First-principles data

crystal  symmetry  system  functional  remark  result  measured
SbScSe2Te2  -  two-dimensional crystal  PBE  -  average nearest-neighbor distance ⟨dNN⟩ 2.780 Å; z_max − z_min of the atomic positions 3.766 Å; lattice parameter along the a axis 3.807 Å; b lattice parameter 6.987 Å; mean distance d_avg of the 6 nearest atoms from the Sb site 2.850 Å  -
Ba7CaO24Sn8  Pm-3m  -  LDA  doubtful: it includes the strain energy of another functional's geometry  formation enthalpy -2.65 eV per atom  -
O5Ta2  C2/m  biaxially strained by -0.5% in the (001) plane  SevenNet-l3i5 (machine-learned potential)  -  energy relative to the unstrained structure 0.812 meV per atom; mean in-plane normal stress in the tension-positive convention -1.900 GPa  -
LaLuAl2O6  P-3m1  -  MACE-MPA-0 (machine-learned potential)  -  elastic constant C44 120.3 GPa; ν (Hill average) 0.324; longitudinal sound speed in the polycrystalline material 6.119 km s⁻¹; speed of sound (shear waves, polycrystal) 3.123 km s⁻¹; elastic-constant Debye temperature TD 449.1 K  -
ordered In0.5Al0.5N  P3m1  +1.5% uniaxial strain parallel to [0001]  PBE  -  calculated smallest direct gap 0.505 eV  In0.5Al0.5N (alloy, wurtzite, P63mc): optical gap = 2.56 eV (film, sputtered on sapphire, degenerate n-type 10^20-10^21 cm-3, Burstein-Moss shifted)
Na4MnN2S  P4/mmm  -  LDA  -  electronic DOS in a window of about ±0.2 eV centered on the Fermi energy 0.236 states/eV per atom  -
GeO6Si2  C222  -  r2SCAN  -  mean atomic volume 14.5 Å³ per atom  -
Cu  Fm-3m  -  PBEsol  doubtful  ρ 9.302 g/cm³  density = 8.9 g/cm³ (fcc)
2H-GaS  -  +3% equibiaxial strain in (0001), other strain components zero  PBE+D3(BJ)  -  energy relative to the unstrained structure 15.71 meV per atom; mean in-plane normal stress in the tension-positive convention 3.643 GPa  -
Al6Cu2Rh  C2/m  pressure: 15 GPa  r2SCAN  -  mean atomic volume 14.6 Å³ per atom  -
BrC2ISc2  -  two-dimensional crystal, at the lattice parameters of Y2C2IBr  PBEsol  doubtful  vacuum work function 4.97 eV  -
SSe2Sn6Te3  C2/m  biaxially strained by -1% in the (001) plane  PBEsol  -  energy relative to the unstrained structure 1.317 meV per atom; mean in-plane normal stress in the tension-positive convention -0.740 GPa  -
CdZnS2  P-6m2  -  rev-vdW-DF2  -  formation enthalpy -0.48 eV per atom  -
PtCu  Pm-3m  at 12 GPa  PBE  -  electronic DOS in a window of about ±0.2 eV centered on the Fermi energy 1.028 states/eV per atom; mean carrier speed at the Fermi energy 3.157 10⁵ m/s  -
PbSe  P63/mmc  -  LAK  doubtful: it includes the strain energy of another functional's geometry  formation enthalpy -0.61 eV per atom  PbSe (NaCl type, Fm-3m): formation enthalpy = -23.8 kcal/mol (298 K)
HfO4Si  P-421m  pressure: 2.5 GPa  HSE06  -  calculated bandgap energy 4.87 eV  HfO4Si (amorphous) at ambient pressure: band gap = 6.0 eV
Al2O3  R-3  -  TPSS  doubtful: it includes the strain energy of another functional's geometry  energy difference ΔE with respect to the R-3c phase 75.82 meV per atom  -
Pt2SSe7Ti2  P3m1  -  PBE+D3(BJ)  -  formation enthalpy -0.75 eV per atom  -
LiS2Sc  P3m1  at the lattice parameters of LiGaS2  PBE0  -  calculated smallest direct gap 4.168 eV  -
S  C2/m  pressure: 4.5 GPa  PBEsol  -  mean carrier speed at the Fermi energy 6.169 10⁵ m/s  -
In4AlN5  C2/m  -2% biaxial strain in the (001) plane  PBE+D3  -  me* 0.12 m0  -
Mn3O7Pt  P21/m  -  r2SCAN  -  calculated Eg sampled on the k-grid (possibly larger than the full-zone gap, set to 0 when less than 0.1 eV) 0.00 eV  -
B2 RuZr  Pm-3m  pressure: 20 GPa  PBEsol  -  lattice parameter along the a axis 3.142 Å; ρ 10.29 g/cm³; average nearest-neighbor distance ⟨dNN⟩ 2.721 Å; min. Ru–1NN distance 2.721 Å; maximum first-shell bond length around ruthenium 2.721 Å; volume change -8.126 %  RuZr (Pm-3m) at ambient pressure: a = 3.253 Å (diffraction)
CuO2Sc  P63/mmc  at the lattice parameters of CuGaO2  r2SCAN  -  calculated smallest direct gap 2.221 eV  unstrained CuO2Sc (3-layer polytype, R-3m): optical gap = 3.88 eV (powder, UV-vis absorption spectra)
ordered Cd0.25Zn0.75O  P3m1  -  AM05  -  mean atomic volume 12.7 Å³ per atom  -
Sr2MgWO6  I4/m  -0.8% uniaxial strain along [001]  PBEsol  -  average transverse strain 0.251 %  -
Hf2Sn2S7Se  Cm  -  r2SCAN  doubtful  direction-averaged hole mass mh (harmonic mean) 0.715 m0  -
SrHfBr2  P-3m1  on the lattice of SrHfI2  PBEsol  -  average nearest-neighbor distance ⟨dNN⟩ 3.013 Å; mean distance d_avg of the 3 nearest atoms from the Br site 2.821 Å  -
WN  P63/mmc  -  LDA  -  elastic constant C13 326.3 GPa; elastic constant C33 547.7 GPa; elastic constant C44 96.11 GPa; ν (Hill average) 0.359; longitudinal sound speed in the polycrystalline material 5.919 km s⁻¹; speed of sound (shear waves, polycrystal) 2.779 km s⁻¹  -
Al5B3N8  Cm  -  PBEsol  -  formation enthalpy -1.19 eV per atom  -
NbO8TaV2  Pmmm  -  PBEsol  doubtful: it includes the strain energy of another functional's geometry  formation enthalpy -2.51 eV per atom  -
InN8Sc6Y  Pmm2  biaxially strained by -0.75% in the (001) plane  PBE  doubtful: the gap is so narrow that the bands may be inverted  direction-averaged hole mass mh (harmonic mean) 0.402 m0  -